According to GGA-PBE, stannite-type copper manganese tin sulfide has a net moment of 0.00 μB/atom. Experiment gives it a saturation moment per atom of 0.5875 μB (in a saturating field, 1.4 K, vibrating-sample magnetometry).

According to r²SCAN+U, MnBeF4 [I41/a] has a net moment of 0.83 μB/atom.

According to GGA-PBE, Al2Sc [P63/mmc] has a net moment of 0.00 μB/atom.

According to r²SCAN+rVV10, Li2NaP [Fm-3m] has a net moment of 0.00 μB/atom.

At the r²SCAN level, AuSr2As [P21/m] shows a net moment of 0.00 μB/atom.

At the r²SCAN level, KMn3O6 [P21/m] shows a net moment of 0.00 μB/atom.

At the r²SCAN level, SnRh3 [I4/mmm] shows a net moment of 0.00 μB/atom.

According to r²SCAN, BeRh3Ca2 [R-3m] has a net moment of 0.00 μB/atom.